Computed values

rock-salt LiCl [#225] by PBE+D3(BJ) → calculated band gap 6.66 eV; vs experimental value: band gap 9.4 eV
Cu4In3AlO8 [P2/m], +1% uniaxial strain along [001], other dimensions held by r²SCAN → calculated band gap 0.81 eV